DFT results

compound; space group; case; functional; remark; result; expt.
TiVO4; Pmma; (110) surface, 6.6 Å film; DFT (PBEsol); -; "electronic DOS in a window of about ±0.2 eV centered on the Fermi energy 0.297 states/eV per atom; spin polarization near the Fermi level 87.22 %; maximum local spin moment 1.224 μB"; -
HfCuZn; P31m; Mg substituting for Zn, 1 in 9; DFT (r2SCAN); -; "a-axis lattice constant 6.783 Å; c lattice constant 3.571 Å; average distance from the impurity site to the 12 nearest atoms 2.861 Å; lattice volume change on a per-atom basis 1.289 %"; -
In3Se4; R-3m; Ti substituting for In (3-fold site), 1 in 12; PBEsol+DMFT; -; "maximum long-time d-shell magnetic moment in the paramagnetic phase 0.333 μB; largest instantaneous d-electron local moment 1.514 μB"; -
In2Ga3AsSb4; Cm; neutral Ga-on-In antisite (next to 3 As and 1 Sb), 30-atom cell, from the pure elements; optPBE-vdW; doubtful: it includes the strain energy of another functional's geometry; formation enthalpy -0.21 eV; -
SnTiO3; P2_1/m; -; hybrid DFT (HSE06); -; calculated bandgap energy 3.46 eV; SnTiO3 (R-3): band gap 1.82 eV (powder, diffuse reflectance)
Mo3ReS6Te2; Pmm2; -; rVV10; -; K0 48 GPa; -
PdNi4Cu4 (001); I4/mmm; film 3.5 angstroms in thickness; DFT (r2SCAN); doubtful; "electronic DOS in a window of about ±0.2 eV centered on the Fermi energy 0.551 states/eV per atom; spin polarization near the Fermi level -33.75 %"; -
VPdNi6; P4/mmm; neutral palladium vacancy (Vac_Pd), 32-atom supercell; optPBE-vdW; -; "electronic DOS in a window of about ±0.4 eV centered on the Fermi energy 1.295 states/eV per atom; spin polarization near the Fermi level -14.00 %; net spin magnetic moment per cell 3.189 μB; maximum local spin moment 0.255 μB"; -
D022 MoNi3; -; neutral nickel vacancy (V_Ni) (site 1 of 2), 36-atom supercell; DFT (PBEsol); -; electronic DOS in a window of about ±0.4 eV centered on the Fermi energy 0.824 states/eV per atom; -
GdAgCu4; F-43m; substitutional manganese on the copper site (Mn_Cu), 1 in every 16 substituted; DFT (PBEsol); -; "a-axis lattice constant 7.071 Å; average distance from the impurity site to the 6 nearest atoms 2.500 Å; lattice volume change on a per-atom basis 0.749 %"; -
HfTi3Bi2P2 (11-20); P3m1; film 9.2 angstroms in thickness; hybrid DFT (HSE06); -; work function 4.20 eV; -
nickel monosilicide (NiSi); -; (001) slab, ~11 Å thick, outermost Ni replaced by Ir; DFT (PBEsol); -; electronic DOS in a window of about ±0.2 eV centered on the Fermi energy 0.374 states/eV per atom; -
η-trimanganese dinitride (101); -; film 8.2 angstroms in thickness; PBEsol+DMFT; not the ground state; "maximum long-time d-shell magnetic moment in the paramagnetic phase 4.594 μB; largest instantaneous d-electron local moment 4.642 μB"; -
YB; Cmcm; (100) surface, 8.8 Å film; DFT (r2SCAN); -; γ_surf 1.74 J/m2; -
TiNbWAl5; P4/mmm; substitutional gallium on the aluminum site (Ga_Al) (next to 6 Al, 2 Nb, 2 Ti and 2 W), 1 in every 20 substituted; DFT (r2SCAN); -; electronic DOS in a window of about ±0.4 eV centered on the Fermi energy 0.512 states/eV per atom; -
NbPt3; Pmmn; -; DFT (r2SCAN); -; mean atomic volume 15.6 A^3/atom; NbPt3 (P21/m): volume 15.35 Å³/atom (diffraction)
L10 AuCu; P4/mmm; -; DFT (PBEsol); -; electronic DOS in a window of about ±0.4 eV centered on the Fermi energy 0.294 states/eV per atom; -
Y4Zn3Al; R-3m; substitutional magnesium on the zinc site (Mg_Zn) (site 2 of 2), 16.7% Mg substitution; TM; -; electronic DOS in a window of about ±0.4 eV centered on the Fermi energy 0.762 states/eV per atom; -
BaCo2N2; -; (101) film, about 8 Å thick (on the ordered crystal's own axes), with Cu for the outermost Co; DFT (r2SCAN); doubtful; maximum local spin moment 1.809 μB; -
LaAuS2; Pmma; -; DFT (PBEsol); -; calculated gap between the highest occupied and lowest unoccupied levels 0.000 eV; -
Y2Pd4ZnSi3; P-4m2; substitutional silver on the zinc site (Ag_Zn), 1 in every 4 substituted; r2SCAN+SOC; doubtful: it includes the strain energy of another functional's geometry; substitutional energy 1.09 eV; -
V2NiPt3Si6; Fmm2; -; optPBE-vdW; -; "electronic DOS in a window of about ±0.4 eV centered on the Fermi energy 0.648 states/eV per atom; spin polarization near the Fermi level 39.73 %; maximum local spin moment 0.676 μB"; -
Sc2Bi2Sb2Te9; Cm; -; MACE-MPA-0+D3(BJ) (machine-learned potential); without LO-TO splitting; highest-frequency Γ mode without LO–TO splitting 211 cm^-1; -
RuCo2Cu4Au2; Immm; -; hybrid DFT (HSE06); -; calculated bandgap energy 0.00 eV; -
A15 V3Ge; Pm-3n; -; r2SCAN+rVV10; -; electronic DOS in a window of about ±0.4 eV centered on the Fermi energy 1.188 states/eV per atom; -
Mg3Cd2ZnTe6; P-4m2; neutral Cd vacancy, 48-atom cell, from the pure elements; PBEsol+D3; doubtful: it includes the strain energy of another functional's geometry; formation enthalpy 2.74 eV; -
Ba3Fe2InO9; P-3m1; Zn substituting for Fe, 1 in 4; r2SCAN+rVV10; -; "electronic DOS in a window of about ±0.4 eV centered on the Fermi energy 0.293 states/eV per atom; spin polarization near the Fermi level -35.48 %; net spin magnetic moment per cell 10.74 μB; maximum local spin moment 2.762 μB"; -
LuPb2 (100); I4/mmm; film 7.7 angstroms in thickness; LDA (VWN); -; electronic DOS in a window of about ±0.2 eV centered on the Fermi energy 1.085 states/eV per atom; -
Rb4HCl2Br; P2/m; neutral chlorine vacancy (V_Cl) (site 1 of 2), 32-atom supercell; r2SCAN+D3(BJ)-ATM; -; "net spin magnetic moment per cell 1 μB; maximum local spin moment 0.023 μB"; -
Hf2PtS6; P-3m1; substitutional iodine on the sulfur site (I_S) (site 3 of 3), 1 in every 24 substituted; HSE06+D3(BJ); -; "calculated width of the largest electronic gap close to EF 0.893 eV; calculated gap between the highest occupied and lowest unoccupied levels 0.000 eV"; -
CaPdCuGa; R3m; -; rMS-RPBEl; doubtful: it includes the strain energy of another functional's geometry; E_form -0.50 eV atom⁻¹; -
Ba4Sn2SiGe9; Cm; -; hybrid DFT (HSE06); -; electronic DOS in a window of about ±0.4 eV centered on the Fermi energy 0.342 states/eV per atom; -